{"formula": "MgSnGe2O6", "sg": "#146", "case": "isolated sheet, 3-layer stack", "xc": "DFT-HSE06", "remark": "doubtful", "ionisation energy [eV]": 6.52}
{"formula": "Pd5HgAs", "sg": "#123", "xc": "DFT-r2SCAN", "density of states within about 0.4 eV of the Fermi energy [states/eV per atom]": 0.397}
{"formula": "CaPdBi", "case": "(110) film, about 7 Å thick, with Y for the outermost Ca", "xc": "DFT-HSE06", "remark": "doubtful", "density of states within about 0.2 eV of the Fermi energy [states/eV per atom]": 0.558}
{"formula": "Sc2AsSe", "sg": "#123", "case": "neutral vacancy on the Se sublattice, 32-atom cell, μi = μi(pure element)", "xc": "r2SCAN+SOC", "remark": "doubtful: it includes the strain energy of another functional's geometry", "ΔEf [eV]": 4.29}
{"formula": "La2O3 (lanthanum sesquioxide)", "sg": "#167", "case": "(0001) surface plane, 7.7 Å slab", "xc": "DFT-PBEsol", "surface energy σ [J/m²]": 1.03}
{"formula": "HfPd2In", "sg": "#123", "case": "Mg dopant on an In site, ε_biaxial = +1.6%, strain plane (001) in the ordered-cell basis, doping level 1/8", "xc": "DFT-PBEsol", "lattice constant a [Å]": 3.401, "c [Å]": 6.201, "mean dopant-site bond length (CN = 14) [Å]": 3.062, "relative variation of the volume per atom [%]": -0.099}
{"formula": "CoTeI", "sg": "#59", "xc": "DFT-r2SCAN", "density of states within about 0.2 eV of the Fermi energy [states/eV per atom]": 0.339}
{"formula": "c-trizirconium tetranitride", "sg": "#220", "case": "Y dopant on a Zr site, 1/12 substitution", "measured": "undoped Zr3N4 (cubic Th3P4 type, I-43d): band gap 1.6 eV (direct; spectroscopy combined with theory, soft X-ray spectroscopy)", "xc": "DFT-r2SCAN", "computed largest eigenvalue gap in the neighborhood of the Fermi level [eV]": 1.148, "computed energy of the lowest unoccupied state relative to the highest occupied state [eV]": 0.000}
{"formula": "SrSn2Se3", "case": "(010)-oriented film, slab thickness of about 11 Å, surface indexed in the ordered cell", "xc": "DFT-r2SCAN", "remark": "doubtful: this method may have relaxed the cell to another structure than the given one", "ionisation energy [eV]": 4.88}
{"formula": "PtSnTa2Se8", "sg": "P3m1", "case": "neutral Se vacancy (site 7 of 8), 36-atom cell", "xc": "DFT (LDA)", "density of states within about 0.4 eV of the Fermi energy [states/eV per atom]": 0.326}
{"formula": "zircon-type LuVO4", "sg": "I41/amd", "measured": "band gap 3.76 eV (optical absorption)", "xc": "DFT-HSE06", "computed largest eigenvalue gap in the neighborhood of the Fermi level [eV]": 4.479, "computed energy of the lowest unoccupied state relative to the highest occupied state [eV]": 4.479}
{"formula": "Ba6ScPbO2", "sg": "#225", "xc": "WC", "remark": "doubtful: the average over energy may be far from the value at the Fermi level itself, and can even change the other way", "density of states within about 0.4 eV of the Fermi energy [states/eV per atom]": 1.125}